{"compound": "Sr2ZrPbO6", "space_group": "Pmna, #53", "method": "TM", "ΔEf [eV/atom]": -2.6}
{"compound": "Ta5Nb4", "space_group": "Fmmm, #69", "system": "-2.25% strain applied along the [010] axis", "method": "optB88-vdW", "calculated bandgap [eV]": 0.0}
{"compound": "Ti4TaGe5", "space_group": "P4/mmm, #123", "method": "DFT-r2SCAN", "ΔEf [eV/atom]": -0.3}
{"compound": "Pt2Si", "space_group": "I4/mmm", "system": "+2.4% biaxial strain in the (100) plane", "measured": "unstrained Pt2Si (I4/mmm): volume 15.49 Å³/atom (diffraction)", "method": "DFT-r2SCAN", "average volume per atom [Å³/atom]": 16}
{"compound": "Nb2GeSe2", "space_group": "R-3m, #166", "method": "PBEsol+DMFT", "largest local d moment surviving at long times in the paramagnet [μ_B]": 0.092, "largest unscreened (instantaneous) d-shell local moment [μ_B]": 1.730, "ratio of the quasiparticle effective mass to the band mass": 1.116}
{"compound": "Ag3AuSb4Te4", "space_group": "P1, #1", "system": "atomic ordering with P1 symmetry", "method": "DFT-PBEsol", "unit cell dimension a [Å]": 4.460, "b lattice parameter [Å]": 7.500, "c [Å]": 10.41, "crystal density [g/cm³]": 7.929, "average nearest-neighbor distance [Å]": 2.782}
{"compound": "FeRh4In5", "space_group": "P4/mmm, #123", "method": "LDA (VWN)", "calculated bandgap [eV]": 0.0}
{"compound": "RuNiCo4", "space_group": "C2/m, #12", "method": "DFT-PBEsol", "average volume per atom [Å³/atom]": 12}
{"compound": "Ga2ScAlO6", "space_group": "C2/m, #12", "system": "fixed Lu2ScAlO6 cell", "method": "DFT-r2SCAN", "remark": "doubtful", "hole eff. mass (directional harmonic avg.) [m_e]": 1.031}
{"compound": "Au2Al", "space_group": "C2/c, #15", "method": "DFT (LDA)", "density of states within about 0.2 eV of the Fermi energy [states/eV per atom]": 0.250}
{"compound": "CaPbF6", "space_group": "R-3, #148", "method": "r2SCAN+D3(BJ)", "calculated minimum direct energy gap [eV]": 3.051}
{"compound": "TiNbZn4", "space_group": "F-43m", "system": "-3% biaxial strain in the (001) plane", "method": "DFT-PBEsol", "average volume per atom [Å³/atom]": 14}
{"compound": "Sc3InAlN5", "space_group": "R3m", "system": "at 6 GPa", "method": "rev-vdW-DF2", "hole eff. mass (directional harmonic avg.) [m_e]": 0.604}
{"compound": "CdAsI", "space_group": "P21/m", "method": "HSE06+D3(BJ)", "calculated bandgap [eV]": 0.0}
{"compound": "Cs2CdSbH", "space_group": "P21/m, #11", "system": "fixed Cs2CdAsH cell", "method": "DFT-HSE06", "calculated bandgap [eV]": 1.7}
{"compound": "Fe8GaC4", "space_group": "I4/m, #87", "method": "DFT-HSE06", "net spin moment [μB/atom]": 1.2}
{"compound": "Pd2Ge3", "space_group": "P63/mmc, #194", "method": "PET-OMat-S (machine-learned potential)", "bulk elastic modulus [GPa]": 96}
{"compound": "Ba2Ni2Sn", "space_group": "C2/c, #15", "method": "SevenNet-0 (machine-learned potential)", "frequency of the lowest Γ-point optical mode (negative values denote imaginary frequencies) [cm^-1]": 53.30}
{"compound": "Ba2BiH", "space_group": "P4/nmm, #129", "method": "vdW-DF3-opt2", "elastic-constant Debye temperature TD [K]": 188.2}
{"compound": "Fe5Pt4Ni", "space_group": "Pmmm, #47", "method": "DFT (LDA)", "frequency of the lowest Γ-point optical mode (negative values denote imaginary frequencies) [cm^-1]": 45.29}
{"compound": "Ag2CuGeSe4", "space_group": "I-4, #82", "method": "DFT-r2SCAN", "crystal density [g/cm³]": 5.778, "average nearest-neighbor distance [Å]": 2.445, "unit cell dimension a [Å]": 5.897, "c [Å]": 11.04, "mean Ge-site bond distance (CN = 4) [Å]": 2.394}
{"compound": "Cu2Mn2TeO6", "space_group": "C2/m, #12", "method": "SOGGA", "remark": "not the ground state", "density of states within about 0.4 eV of the Fermi energy [states/eV per atom]": 0.176, "spin polarization near the Fermi level [%]": 95.15, "maximum spin magnetic moment on a single atom [μ_B]": 3.602}
{"compound": "Ba2PtNiO6", "space_group": "Fm-3m, #225", "method": "DFT-r2SCAN", "ΔEf [eV/atom]": -1.7}
{"compound": "NbW", "space_group": "Cmmm, #65", "method": "DFT-HSE06", "remark": "doubtful: it includes the strain energy of another functional's geometry", "ΔE relative to the Fd-3m configuration [meV/atom]": 15.79}